First-principles data

Task: estimate the DFT-r2SCAN result for NiAs-type BaO.
Answer: average lattice thermal conductivity at 300 K 4.714 W/(m·K), phonon thermal conductivity perpendicular to the c-axis at 300 K 4.438 W/(m·K) and mean κ_lat of the monoisotopic crystal at T = 300 K 4.726 W/(m·K)
Measurements on BaO (Fm-3m) find a thermal conductivity of 2.3 W/(m K) (300 K) and a thermal conductivity of 3 W/(m K) (ceramic, 298 K).

Task: estimate the BEEF-vdW result for ordered RbCd0.5Zn0.5As (P-6m2, no. 187).
Answer: lowest zone-centre optic mode frequency (negative when imaginary) 32.32 cm^-1